With WC, we obtain for a (001)-oriented surface of molybdenum (t_film = 4.7 Å) a work function of 4.10 eV. As measured, it has a work function of 4.4 eV (single crystal, (001) face).
Calculations on a (101̄0)-oriented surface of WMoN₂ (P3̄m1) (t_film = 7.3 Å) with PBEsol yield a work function of 4.65 eV.
Calculations on a sheet of FeNiCr2O8 with PBEsol yield a work function of 7.10 eV.
With PBEsol, we obtain for an isolated sheet of copper gallium oxide (remark: doubtful) a work function of 4.66 eV.
With PBE, we obtain for a (111)-oriented surface of α-iron (t_film = 5.6 Å) a work function of 3.63 eV. Experiment gives it a work function of 4.81 eV ((111) face).
With PBEsol, we obtain for a (100) film of CoPd (about 8 Å thick ({110} on the underlying cubic axes), with Cu for the outermost Pd) a work function of 4.52 eV.
With PBE, we obtain for a (100)-oriented surface of HfTiGe₂Si₂ (C2) (t_film = 6.6 Å) a work function of 4.15 eV.
Calculations on a (111)-oriented surface of gold (t_film = 14.4 Å) with r2SCAN yield a work function of 5.20 eV. Experiment gives the (111) surface of Au (Fm-3m) a work function of 5.31 eV ((111) face).
Calculations on an isolated sheet of HfTaS₂Te₂ (P2/m) (3-layer slab) with rev-vdW-DF2 yield a work function of 4.79 eV.
Calculations on a film, in (110) orientation, of AuInSn (around 9 angstroms thick, outermost indium swapped out for silver) with PBE yield a work function of 4.52 eV.
Calculations on a (100)-oriented surface of chromium tantalate (Cmmm) (t_film = 12.9 Å) with PBEsol yield a work function of 4.90 eV.
Calculations on a (112̄0)-oriented surface of ScTaC₂ (R3̄m) (t_film = 9.5 Å) with r2SCAN+SOC yield a work function of 3.59 eV.
With PBE, we obtain for Zr_Bi in a sheet of MnBi₂Se₂Te₂ (1 of 8 replaced) a work function of 4.49 eV.
With LDA, we obtain for a (101)-oriented surface of dinickel boride (I4/mcm) (t_film = 8.1 Å) a work function of 5.06 eV.
With LDA, we obtain for a (001)-oriented surface of zirconium disilicide (Cmcm) (t_film = 7.4 Å) a work function of 4.53 eV. Measurements on ZrSi2 (Cmcm) find a work function of 3.8 eV (298 K).
Calculations on a film, in (100) orientation, of hafnium monosilicide (approximately 14 Å thick) with r2SCAN yield a work function of 2.64 eV.
Calculations on a (001)-oriented surface of Mg₂ZnSi₂ (P2/c) (t_film = 6.7 Å) with PBE yield a work function of 3.46 eV.
With PBEsol, we obtain for a (110)-oriented surface of L10 NiFe (t_film = 5.3 Å) a work function of 4.45 eV.
Calculations on a (001)-oriented surface of Ta₂NbGe₃Si₃ (C2) (t_film = 20.0 Å) with PBEsol yield a work function of 4.45 eV.
Calculations on a (101̄0)-oriented surface of In₃AsSb₂ (P3̄m1) (t_film = 10.6 Å) with PBEsol yield a work function of 4.33 eV.
With PBEsol, we obtain for a (111)-oriented surface of γ′-TaCo₃ (t_film = 6.2 Å) a work function of 5.06 eV.
With PW91, we obtain for a (100)-oriented surface of TaWSi₄ (C2/m) (t_film = 16.0 Å) a work function of 4.24 eV.
With LDA, we obtain for a (001)-oriented surface of B20 chromium monosilicide (t_film = 9.2 Å) (remark: doubtful) a work function of 4.56 eV. In the lab, CrSi (P213) shows a work function of 3.47 eV (298 K).
Calculations on S_Br in a sheet of Ge₂PBr (1 of 8 replaced) with PBE (remark: doubtful) yield a work function of 5.58 eV.
Calculations on a film, in (010) orientation, of TiAl₂ (around 12 angstroms thick, outermost aluminum swapped out for iridium) with r2SCAN+rVV10 yield a work function of 4.26 eV.
Calculations on a (110)-oriented surface of HfTaB₂ (P4/mmm) (t_film = 4.7 Å) with PBEsol yield a work function of 4.90 eV.
Calculations on the (11-20) surface of TaMoCN (P3m1) (8.8 Å film) with PBE yield a work function of 3.93 eV.
Calculations on the (100) surface of TiNbO4 (I-4m2) (7.8 Å film) with r2SCAN yield a work function of 3.66 eV.
Calculations on a (11-20) film of WC (about 9 Å thick, with As for the outermost C) with optB88-vdW yield a work function of 5.06 eV.
Calculations on a (100)-oriented surface of WTiO₄ (Pmma) (t_film = 3.9 Å) with WC yield a work function of 4.41 eV.
With PBE, we obtain for a film, in (001) orientation, of manganese aluminum germanide (approximately 12 Å thick) a work function of 4.58 eV.
Calculations on a (010)-oriented surface of HfZrN₂ (C2/m) (t_film = 4.8 Å) with r2SCAN yield a work function of 3.81 eV.